Calculated properties

## monoclinic ordered Ge<sub>0.5</sub>Si<sub>2.5</sub>N<sub>4</sub> (space group Pm), neutral silicon vacancy (site 5 of 5), 28-site supercell
PBEsol results
remark: doubtful: the moment doesn't fit the electron count, so bands are partly filled on this k-mesh
computed largest E<sub>g</sub> near the Fermi energy: 3.127 eV
computed gap between the highest occupied and lowest unoccupied levels: 0.000 eV

## trigonal ordered Hf<sub>0.5</sub>Zr<sub>0.5</sub>SSe (space group P3m1), nitrogen-for-sulfur substitution (next to 3 Zr), 1 out of 8
PBE+D3(BJ) results
computed largest E<sub>g</sub> near the Fermi energy: 0.267 eV
computed gap between the highest occupied and lowest unoccupied levels: 0.000 eV

## theta-Al2O3 (space group C2/m), neutral O interstitial, 30-atom cell
PBE0@PBE results
computed largest E<sub>g</sub> near the Fermi energy: 6.965 eV
computed gap between the highest occupied and lowest unoccupied levels: 6.965 eV
measured: undoped Al2O3 (θ, C2/m): band gap 7.4 eV

## orthorhombic ordered Mg<sub>0.75</sub>Zn<sub>0.25</sub>O (space group Pmm2), aluminum-for-zinc substitution, at +0.75% equibiaxial strain parallel to the (010) plane ({0001} in the hexagonal setting), 1 of every 4 replaced
PBE+D3 results
computed largest E<sub>g</sub> near the Fermi energy: 2.071 eV
computed gap between the highest occupied and lowest unoccupied levels: 0.000 eV

## monoclinic ordered Ge<sub>0.3</sub>Si<sub>0.7</sub> (space group Cm), tin-for-germanium substitution (site 1 of 3), 1 out of 9
HSE06 results
computed largest E<sub>g</sub> near the Fermi energy: 1.017 eV
computed gap between the highest occupied and lowest unoccupied levels: 1.017 eV
measured: Ge0.3Si0.7 (alloy, amorphous): optical gap 1.5 eV (film, hydrogenated amorphous alloy)

## LiNbO3-type lithium metatantalate, neutral oxygen vacancy, 40-site supercell
r²SCAN results
computed largest E<sub>g</sub> near the Fermi energy: 3.194 eV
computed gap between the highest occupied and lowest unoccupied levels: 0.705 eV
measured: undoped LiTaO3 (R3c): band gap 4.71 eV (UV absorption edge)

## β′-molybdic anhydride (space group P2<sub>1</sub>/c)
HSE06@PBE results
computed largest E<sub>g</sub> near the Fermi energy: 3.311 eV
computed gap between the highest occupied and lowest unoccupied levels: 3.311 eV
measured: MoO3 (orthorhombic layer structure, Pbnm, Pnma): band gap 3.05 eV (298 K)

## orthorhombic Ag<sub>2</sub>S (disilver sulfide) (space group Cmcm), neutral sulfur antisite on the silver site (3-fold site), -1% biaxial strain in the (001) plane, 24-atom supercell
PBE+D3(BJ) results
computed largest E<sub>g</sub> near the Fermi energy: 0.809 eV
computed gap between the highest occupied and lowest unoccupied levels: 0.000 eV
measured: undoped Ag2S (P21/c): band gap 1.14 eV

## rhombohedral ordered Sc<sub>0.5</sub>Al<sub>0.5</sub>N (space group R-3m), neutral aluminum antisite on the scandium site, 28-site supercell
HSE06 results
computed largest E<sub>g</sub> near the Fermi energy: 2.282 eV
computed gap between the highest occupied and lowest unoccupied levels: 2.282 eV

## rhombohedral B<sub>6</sub>P (boron subphosphide) (space group R-3m)
HSE06@PBE results
computed largest E<sub>g</sub> near the Fermi energy: 3.191 eV
computed gap between the highest occupied and lowest unoccupied levels: 3.191 eV
measured: band gap 3.3 eV (boron carbide type, 300 K, indirect, E perpendicular to c, optical absorption)

## cubic SrTiO3 (space group Pm-3m)
HSE06 results
computed largest E<sub>g</sub> near the Fermi energy: 3.239 eV
computed gap between the highest occupied and lowest unoccupied levels: 3.239 eV
measured: band gap 3.25 eV (perovskite, ellipsometry)

## tetragonal Ge<sub>2</sub>CO<sub>2</sub> (space group I-4m2), chlorine-for-oxygen substitution, at a (001) biaxial strain of -0.5% (ordered structure's axes), site fraction 1/10
PBE+D3(BJ) results
computed largest E<sub>g</sub> near the Fermi energy: 1.505 eV
computed gap between the highest occupied and lowest unoccupied levels: 0.000 eV

## trigonal ordered Cd<sub>0.25</sub>Hg<sub>0.25</sub>Zn<sub>0.5</sub>S (space group P3m1), manganese-for-zinc substitution (site 2 of 2), 1 out of 8
HSEsol results
computed largest E<sub>g</sub> near the Fermi energy: 1.670 eV
computed gap between the highest occupied and lowest unoccupied levels: 1.670 eV
total spin magnetic moment of the cell: 5 Bohr magnetons
largest single-site spin moment (m<sub>max</sub>): 4.290 Bohr magnetons

## 15R-carborundum, neutral silicon antisite on the carbon site (site 2 of 5), 40-site supercell
PBEsol results
remark: doubtful
computed largest E<sub>g</sub> near the Fermi energy: 0.232 eV
measured: undoped SiC (15R, R3m): band gap 2.9 eV (300 K)

## GaSe (gallium monoselenide), tin-for-gallium substitution in a sheet, 1 out of 18
HSE06+D3(BJ) results
computed largest E<sub>g</sub> near the Fermi energy: 1.926 eV
computed gap between the highest occupied and lowest unoccupied levels: 0.365 eV
total spin magnetic moment of the cell: 1 Bohr magnetons
largest single-site spin moment (m<sub>max</sub>): 0.161 Bohr magnetons

## monoclinic Ge<sub>5</sub>Si (space group Cm)
LDA results
computed largest E<sub>g</sub> near the Fermi energy: 0.502 eV
computed gap between the highest occupied and lowest unoccupied levels: 0.502 eV

## zinc-blende germanium carbide (space group F-43m)
HSE06 results
computed largest E<sub>g</sub> near the Fermi energy: 2.412 eV
computed gap between the highest occupied and lowest unoccupied levels: 2.412 eV

## trigonal ordered WSe<sub>1.5</sub>Te<sub>0.5</sub> (space group P-3m1), neutral tellurium vacancy, 36-site supercell
HSE06@PBE results
computed largest E<sub>g</sub> near the Fermi energy: 1.147 eV
computed gap between the highest occupied and lowest unoccupied levels: 1.147 eV

## trigonal Al<sub>2</sub>NP (space group P3m1)
r2SCAN0 results
computed largest E<sub>g</sub> near the Fermi energy: 1.162 eV
computed gap between the highest occupied and lowest unoccupied levels: 1.162 eV

## zinc-blende ZnS, nitrogen-for-sulfur substitution, 25% N-doped
HSE06 results
computed largest E<sub>g</sub> near the Fermi energy: 2.497 eV
computed gap between the highest occupied and lowest unoccupied levels: 0.000 eV
measured: undoped ZnS (zinc blende, F-43m): band gap 3.7 eV

## trigonal KInBr<sub>2</sub> (space group P-3m1)
HSE06 results
computed largest E<sub>g</sub> near the Fermi energy: 3.513 eV
computed gap between the highest occupied and lowest unoccupied levels: 3.513 eV

## trigonal HfSiC<sub>2</sub> (space group P3m1)
PBEsol results
computed largest E<sub>g</sub> near the Fermi energy: 1.192 eV
computed gap between the highest occupied and lowest unoccupied levels: 1.192 eV

## Sc3Al2GaN6 (space group R3), neutral Ga-on-Sc antisite, 24-atom cell
LDA results
computed largest E<sub>g</sub> near the Fermi energy: 2.691 eV
computed gap between the highest occupied and lowest unoccupied levels: 2.691 eV

## monoclinic ordered Na<sub>0.75</sub>Li<sub>0.25</sub>AlO<sub>2</sub> (space group C2), neutral oxygen vacancy (site 3 of 4), 32-site supercell
PBEsol results
computed largest E<sub>g</sub> near the Fermi energy: 2.760 eV
computed gap between the highest occupied and lowest unoccupied levels: 2.760 eV